Task: estimate the DFT (PBEsol) result for Y2Pd2O5 (P4_2/m, #84).
Answer: hole effective mass (harmonic mean over directions) 2.916 m₀, polycrystalline shear modulus in the Voigt-Reuss-Hill approximation 50.86 GPa, Hill-averaged Young's modulus 137.8 GPa, C11 229.4 GPa and C12 110.3 GPa

Q: What does DFT (PBEsol) give for MnAl2 (P4/mmm, #123)?
A: The DOS within ~0.2 eV of E_F is 0.548 states/eV per atom, the average Fermi velocity is 3.812 10⁵ m/s, the spin polarization around the Fermi energy is -5.42 %, the polycrystalline shear modulus in the Voigt-Reuss-Hill approximation is 77.77 GPa, the Hill-averaged Young's modulus is 188.6 GPa and the C11 is 244.4 GPa.

Q: What does SevenNet-l3i5 (machine-learned potential) give for LaTeF (P4/nmm, #129)?
A: The formation energy from the elements is -2.7 eV per atom.

Task: estimate the MACE-MPA-0 (machine-learned potential) result for Ru2In3Pb (Pmma, #51).
Answer: atomic volume 22 Å3/atom

Task: estimate the PET-OMAD-S (machine-learned potential) result for Pd5GeP (P4/mmm, #123) (in the unit cell of Pd5SnP).
Answer: polycrystalline shear modulus in the Voigt-Reuss-Hill approximation 43.30 GPa, Hill-averaged Young's modulus 117.8 GPa, C11 191.9 GPa, C12 134.5 GPa, C13 103.2 GPa and C33 195.1 GPa

Q: What does DFT (PBEsol) give for A15 V3Ir (Pm-3n, #223)?
A: The atomic volume is 13 Å3/atom.
In the lab, V3Ir (Pm-3n) shows a volume of 13.70 Å³/atom (diffraction).

Task: estimate the PBEsol+DMFT result for Mo4NbN4 (I4/m, #87).
Answer: calculated E_g 0.0 eV

Q: What does AM05 give for CaMnSb2 (P4/nmm, #129)?
A: The maximum spin magnetic moment on a single atom is 3.924 Bohr magnetons.

Task: estimate the DFT (PBEsol) result for Co6Sn5Al (Cmmm) (on the lattice of Co6Ga5Al).
Answer: DOS within ~0.4 eV of E_F 0.764 states/eV per atom

Task: estimate the DFT (r2SCAN) result for SrSb4 (P2_1/c, #14) (remark: without LO-TO splitting).
Answer: highest Γ-point phonon frequency 186 cm-1

Q: What does GLLB-SC give for Mg2SnSe4 (I-42m, #121)?
A: The hole effective mass (harmonic mean over directions) is 0.697 m₀.

Task: estimate the DFT (r2SCAN) result for RbMgCrCl6 (P312, #149) (NM calculation).
Answer: atomic volume 28 Å3/atom

Q: What does DFT (r2SCAN) give for Bi2SbS4 (Imma, #74) (uniaxial [100] strain of +1%)?
A: The cell length a is 7.995 Å, the unit-cell edge length b is 11.13 Å, the cell length c is 8.361 Å, the density is 5.961 g/cm3, the average distance from each atom to its closest neighbor is 2.804 Å and the minimum first-shell distance around Bi is 2.785 Å.

Task: estimate the mBEEF result for SnGeO4 (Cmmm, #65) ((100) biaxial strain, ε = +2.4%).
Answer: atomic volume 11 Å3/atom

Task: estimate the optPBE-vdW result for Pb4Ge3Sn (Cmm2) (+3% biaxial strain in the (100) plane).
Answer: DOS within ~0.2 eV of E_F 0.336 states/eV per atom

Task: estimate the PBEsol+DMFT result for Fe6InSb (P4/mmm, #123) ((001) biaxial strain, ε = +3.6%).
Answer: calculated E_g 0.0 eV

Q: What does DFT (PBEsol) give for Pd3PtNi6 (Cm, #8) (Cm ordered phase, 41% dissimilar pairs)?
A: The atomic volume is 12 Å3/atom.

Q: What does DFT (r2SCAN) give for Cd2Cu5S7 (R3m, #160)?
A: The formation energy from the elements is -0.3 eV per atom.

Q: What does PET-OMat-S (machine-learned potential) give for La3ScSb5 (P63/mcm)?
A: The C44 is 26.71 GPa, the Poisson's ratio (Hill) is 0.271, the polycrystalline longitudinal elastic wave velocity v_l is 3.822 km/s, the isotropic aggregate V_S is 2.143 km/s and the Debye temperature derived from elastic moduli is 232.1 K.

Q: What does SG4 give for Rh4CuAl3 (R-3m, #166) (+1% [1-100] uniaxial strain, lateral dimensions fixed)?
A: The calculated E_g is 0.0 eV.

Task: estimate the DFT (PBEsol) result for Ni3CuAl4 (P2/m).
Answer: formation energy from the elements -0.5 eV per atom

Task: estimate the r2SCAN+D4 result for CaGaAsO (P63mc) (+1.5% shear strain between [0001] and [1-100]).
Answer: hole effective mass (harmonic mean over directions) 0.237 m₀, E_strain 0.468 meV/atom and stress in shear 0.522 GPa

Q: What does DFT-LDA give for C28H14O6 (P2_1/c, #14) (pressure: 4 GPa)?
A: The electron effective mass m* is 1.75 m₀.

Q: What does DFT (PBEsol) give for Pd5Ag2Sb (I4/mmm)?
A: The atomic volume is 16 Å3/atom.